Calculated properties

According to DFT (r2SCAN), Au4Si (I-42m) (under uniaxial strain of -3% in the [110] direction) has a length of lattice vector a of 5.678 Å, a c of 5.569 Å, a theoretical density of 15.11 g/cc, an average nearest-neighbor distance ⟨d_NN⟩ of 2.495 Å, a shortest Si–neighbor distance in the first coordination shell of 2.491 Å and a longest Si–neighbour distance in the first coordination sphere of 2.584 Å. At the r²SCAN+D3(BJ) level, ordered Ta0.5Nb1.5Se (P4mm) (+3% isotropic strain within the (001) plane) shows a length of lattice vector a of 3.480 Å, a c of 9.618 Å, a theoretical density of 8.805 g/cc, an average nearest-neighbor distance ⟨d_NN⟩ of 2.718 Å, a shortest Se–neighbor distance in the first coordination shell of 2.694 Å and a longest Se–neighbour distance in the first coordination sphere of 2.763 Å. According to DFT (r2SCAN), BHg2LiSe4 (I-4) (-3% isotropic strain within the (001) plane) has a length of lattice vector a of 5.558 Å, a c of 11.65 Å, a theoretical density of 6.781 g/cc, an average nearest-neighbor distance ⟨d_NN⟩ of 2.268 Å, a shortest Li–neighbor distance in the first coordination shell of 2.478 Å and a longest Li–neighbour distance in the first coordination sphere of 2.478 Å. According to DFT (r2SCAN), infinite-layer LaNiO2 has a length of lattice vector a of 3.942 Å, a c of 3.379 Å, a theoretical density of 7.259 g/cc, an average nearest-neighbor distance ⟨d_NN⟩ of 2.127 Å and an average nearest-neighbor distance around O (CN = 2) of 1.971 Å. Experimentally, it has a = 3.958, c = 3.363 Å (infinite-layer tetragonal, 300 K, powder XRD). At the hybrid DFT (HSE06) level, O6RuSrTe (P312) (under uniaxial strain of -1.6% in the [0001] direction) shows a length of lattice vector a of 5.231 Å, a c of 5.295 Å, a theoretical density of 5.455 g/cc, an average nearest-neighbor distance ⟨d_NN⟩ of 2.002 Å, a shortest Ru–neighbor distance in the first coordination shell of 1.985 Å and a longest Ru–neighbour distance in the first coordination sphere of 1.985 Å. At the DFT (PBEsol) level, CeCuGe (P63/mmc) (+1.6% biaxial strain in the (0001) plane) shows a length of lattice vector a of 4.267 Å, a c of 7.511 Å, a theoretical density of 7.747 g/cc, an average nearest-neighbor distance ⟨d_NN⟩ of 2.675 Å, a shortest Ce–neighbor distance in the first coordination shell of 3.098 Å and a longest Ce–neighbour distance in the first coordination sphere of 3.098 Å. Experiment gives unstrained CeCuGe (P63/mmc) a = 4.302, c = 7.919 Å (diffraction). According to DFT (r2SCAN), ordered Sr0.8Ca0.2O (I4/m) has a length of lattice vector a of 8.045 Å, a c of 5.101 Å, a theoretical density of 4.734 g/cc, an average nearest-neighbor distance ⟨d_NN⟩ of 2.491 Å and an average nearest-neighbor distance around Sr (CN = 6) of 2.562 Å. At the hybrid DFT (HSE06) level, AsCo2S2Sb (P21) (under uniaxial strain of +3% in the [001] direction) shows a length of lattice vector a of 5.667 Å, a cell parameter along the b axis of 5.670 Å, a c of 5.867 Å, a theoretical density of 6.671 g/cc, an average nearest-neighbor distance ⟨d_NN⟩ of 2.320 Å and a shortest Sb–neighbor distance in the first coordination shell of 2.445 Å.